Simulation summary

When the (100) surface of BaSe2S (space group P-421m) (14.1 Å film) is calculated with r2SCAN meta-GGA, the E_surf is 0.39 J/m².

We ran DFT (PBEsol) on monoclinic Sc₄Ir₂In (space group C2/m) and found that its cell volume per atom is 19.4 Å³/atom.

We ran vdW-DF-cx on the S_O defect (site 3 of 3) in monoclinic Sr₂Ir₃O₈ (space group C2/m) (1 out of 16) and found that its density of states within about 0.4 eV of the Fermi energy is 0.509 states/eV per atom, its total spin magnetic moment of the cell is 0.006 Bohr magnetons and its highest spin magnetic moment among all atomic sites is 0.002 Bohr magnetons.

When Ag2CrGaF8 (space group Cmmm) is calculated with r2SCAN meta-GGA, the total magnetic moment per atom is 0.25 μ_B/atom.

We ran HSE06 hybrid DFT on the (001) surface plane of orthorhombic Au₃CuIn (space group Pmmn) (15.6-Å-thick slab) and found that its computed energy gap is 0.00 eV.

We ran HSE06 hybrid DFT on the (101̄0) surface plane of hexagonal BaPdIn (space group P6̄2m) (13.4-Å-thick slab) and found that its work function Φ is 1.97 eV.

When the (112̄0) surface plane of trigonal MgYCuP₂ (space group P3m1) (4.0-Å-thick slab) is calculated with r2SCAN+D3(BJ), the E_surf is 1.22 J/m².

We ran HSE06 hybrid DFT on the Si_Ga defect (6-fold site) in tetragonal SrNiGa₃ (space group I4mm) (x_Si = 16.7%) and found that its density of states within about 0.4 eV of the Fermi energy is 0.362 states/eV per atom.

We ran r2SCAN+rVV10 on the (112̄0) surface plane of rhombohedral KN₃ (space group R3̄m) (6.2-Å-thick slab) and found that its ionization potential (IP) is 4.83 eV.

We ran HSE06 hybrid DFT on the Mo_Cu defect in delafossite CuGaO₂ (x_Mo = 25%) and found that its computed largest gap near E_F is 0.471 eV, its computed HOMO-LUMO gap is 0.471 eV, its total spin magnetic moment of the cell is 5 Bohr magnetons and its highest spin magnetic moment among all atomic sites is 3.500 Bohr magnetons. When undoped CuGaO2 (R-3m) is measured, the band gap is 2.55 eV (powder, optical absorption).

We ran r2SCAN+D4+SOC on the (010) surface plane of monoclinic ordered ZnS₀.₂₅Se₀.₇₅ (space group Cm) (7.9-Å-thick slab) (remark: doubtful: it includes the strain energy of another functional's geometry) and found that its E_surf is 0.53 J/m².

We ran HSE12 on the Ta_Zr defect in hexagonal Hf₃Zr₂Ge₃ (space group P6₃/mcm) (1 out of 8) and found that its density of states within about 0.4 eV of the Fermi energy is 0.333 states/eV per atom.

We ran r2SCAN+rVV10 on the (112̄0) surface plane of trigonal LaPbSbO₆ (space group P312) (10.9-Å-thick slab) (remark: doubtful: it includes the strain energy of another functional's geometry) and found that its E_surf is 1.35 J/m².

We ran DFT (PBEsol) on the (110) surface plane of cubic PuRu (space group Pm3̄m) (9.4-Å-thick slab) (remark: doubtful) and found that its density of states within about 0.2 eV of the Fermi energy is 2.796 states/eV per atom, its electron spin polarization in an energy window around E_F is 74.31 % and its highest spin magnetic moment among all atomic sites is 5.109 Bohr magnetons.

We ran DFT (PBEsol) on the (010) surface plane of monoclinic Pt₃Pd₂Ga (space group C2/m) (4.2-Å-thick slab) and found that its E_surf is 1.99 J/m².

When the (112̄0) surface plane of trigonal Ca₂MgS₃ (space group P3̄m1) (9.7-Å-thick slab) is calculated with HISS, the ionization potential (IP) is 5.38 eV.

When the (001) surface plane of monoclinic La₈PdSn₂ (space group C2/m) (6.4-Å-thick slab) is calculated with AM05, the work function Φ is 2.38 eV.

We ran MS-PBEl on a neutral As vacancy (site 1 of 3) in In5AlAs6 (space group P31m) (36-atom cell, from the pure elements) (remark: doubtful: it includes the strain energy of another functional's geometry) and found that its E_form is 2.68 eV.

We ran r2SCAN-L on the (112̄0) surface plane of hexagonal ZrAuGa (space group P6̄m2) (8.7-Å-thick slab) (remark: doubtful: it includes the strain energy of another functional's geometry) and found that its E_surf is 1.61 J/m².

When Re substituting for Lu in M-type LuTaO4 (space group C2/c) (1 in 4) is calculated with r2SCAN+D3(BJ), the total spin magnetic moment of the cell is 2 Bohr magnetons and the highest spin magnetic moment among all atomic sites is 1.205 Bohr magnetons.

When the (112̄0) surface plane of trigonal Hf₂Ni₄ZnAl (space group P3̄m1) (10.1-Å-thick slab) is calculated with GAM, the density of states within about 0.2 eV of the Fermi energy is 0.696 states/eV per atom.

When a 2D slab of HPbOI is calculated with r2SCAN meta-GGA, the E_vac − E_CBM is 2.92 eV.

When a 2D slab of orthorhombic ordered InSe₀.₅S₀.₅ (space group Pmn2₁) (2 monolayers) is calculated with HISS, the E_vac − E_CBM is 4.27 eV.

We ran HSE06 hybrid DFT on a neutral O vacancy (2-fold site) in CaBi2ZrO6 (space group R3) (30-atom cell) and found that its computed largest gap near E_F is 2.065 eV and its computed HOMO-LUMO gap is 2.065 eV.

We ran MACE-MPA-0 (machine-learned potential) on orthorhombic Mg₂La₃Au₃Sn (space group Amm2) and found that its Hill shear modulus is 25.18 GPa, its polycrystalline Young's modulus (Hill) is 66.40 GPa, its Poisson's ratio (Voigt–Reuss–Hill average) is 0.318, its polycrystalline longitudinal sound velocity is 3.346 km/s, its transverse elastic wave velocity in the polycrystal is 1.727 km/s and its elastic-constant Debye temperature T_D is 195.1 K.

We ran HSE12 on tetragonal IrRh₂Al₃ (space group P4/mmm) and found that its computed energy gap is 0.00 eV.

When SrTaNO2 (space group Pm) is calculated with HSE06 hybrid DFT, the computed largest gap near E_F is 2.053 eV and the computed HOMO-LUMO gap is 2.053 eV. When SrTaNO2 (tetragonal perovskite, I4/mcm) is measured, the band gap is 2.1 eV (powder, diffuse reflectance).

We ran mBEEF on the Li_Ag defect in tetragonal Ca₄MgAg (space group P4/mmm) (1 out of 4) and found that its substitution energy E_sub is 0.74 eV.

We ran DFT (PBEsol) on cubic TiMnCoGe (space group F4̄3m) and found that its lattice parameter a is 5.755 Å, its D_calc is 8.167 g/cm3, its ⟨d_NN⟩ is 2.492 Å and its shortest interatomic distance d_min is 2.492 Å.

When the Oᵢ× defect in monoclinic Y₂ZnMnO₆ (space group C2/m) (simulation box of 40 atoms) is calculated with HISS, the computed largest gap near E_F is 2.772 eV, the computed HOMO-LUMO gap is 2.772 eV, the total spin magnetic moment of the cell is 14 Bohr magnetons and the highest spin magnetic moment among all atomic sites is 2.761 Bohr magnetons.

We ran vdW-DF-cx on the Sc_Zn× defect (site 2 of 3) in orthorhombic Sc₆Zn₅Si (space group Cmmm) (simulation box of 36 atoms) and found that its density of states within about 0.4 eV of the Fermi energy is 0.853 states/eV per atom.

We ran HSE06 hybrid DFT on the Cᵢ× defect in tetragonal TiCo₂Al₅ (space group I4/mmm) (32-atom supercell, referenced to the pure elements) (remark: doubtful: it includes the strain energy of another functional's geometry) and found that its E_form is 0.09 eV.